| Formula | Space group | Theory | Result | lab value |
|---|---|---|---|---|
| trigonal WVS3Se | P3m1, no. 156 | PBE+D3(BJ) | net moment 0.13 μB/atom | - |
| PtGe | F-43m | PBE | volume 22.5 Å³/atom | PtGe (Pnma): volume = 16.08 Å³/atom (diffraction) |